At the r²SCAN level, P2 Pt3 S8 (#164) shows a formation energy of -0.4 eV/atom.
At the r²SCAN level, NiAs-type CrSb (#194) shows a formation energy of -0.1 eV/atom. As measured, it has a formation enthalpy of -5.999 kJ/mol, or -0.03109 eV/atom (powder, 298 K, high-temperature direct synthesis calorimetry).
According to r²SCAN, Cu1 Ni1 Sc4 (#216) has a formation energy of -0.3 eV/atom.
At the r²SCAN level, Cu1 Si2 Zr1 (#129) shows a formation energy of -0.5 eV/atom.
At the r2SCAN+rVV10 level, Ba3 N4 W1 (#61) shows a formation energy of -1.2 eV/atom.
At the r2SCAN+rVV10 level, ordered Mg₂Ge₀.₅Si₀.₅ (#166) shows a formation energy of -0.3 eV/atom.
At the r²SCAN level, TbNi2Al (P63/mmc) shows a formation energy of -0.6 eV/atom.
At the optB88-vdW level, I6 Mn1 Sn2 (#12) shows a formation energy of -0.5 eV/atom.
At the r2SCAN+rVV10 level, Co1 Pd2 Te2 (#72) shows a formation energy of -0.2 eV/atom.
According to r2SCAN+rVV10, Bi2 O10 Se3 (#15) has a formation energy of -1.1 eV/atom.
At the r²SCAN level, Ba4Sc3O10 (I4/mmm) shows a formation energy of -3.0 eV/atom.
According to HSE, ordered MgSe₀.₂S₀.₈ (#139) has a formation energy of -1.5 eV/atom.
At the r²SCAN level, Ag1 Cd2 (#225) shows a formation energy of 0.0 eV/atom.
At the r²SCAN level, B1 Pt2 Tm1 (#180) shows a formation energy of -1.1 eV/atom.
At the r2SCAN+rVV10 level, Ag3 As1 S4 (#31) shows a formation energy of -0.1 eV/atom.
According to r²SCAN, Ir3 Si1 (#63) has a formation energy of -0.2 eV/atom. Experimentally, Ir3 Si1 (I4/mcm) has a formation enthalpy of -36.7 kcal/mol (298 K).
According to r²SCAN, Zr15N16 (P-1) has a formation energy of -1.9 eV/atom.
According to HSE, Ge1 Ni16 O48 Sn15 (#146) has a formation energy of -1.6 eV/atom.
At the HSE06+D3 level, N3 Na1 Si2 (#36) shows a formation energy of -1.2 eV/atom.
At the r2SCAN+rVV10 level, Br6 Hf1 Tl2 (#148) shows a formation energy of -1.4 eV/atom.
At the r²SCAN level, Cu1 O7 Rb4 Si2 (#2) shows a formation energy of -2.2 eV/atom.
At the r2SCAN+rVV10 level, Ca1 Mg1 Sb1 (#129) shows a formation energy of -0.7 eV/atom.
According to LDA, Ta2 Te1 (#129) has a formation energy of -0.2 eV/atom.
According to GGA-PBEsol, Ge1 Hf3 N1 (#63) has a formation energy of -1.2 eV/atom.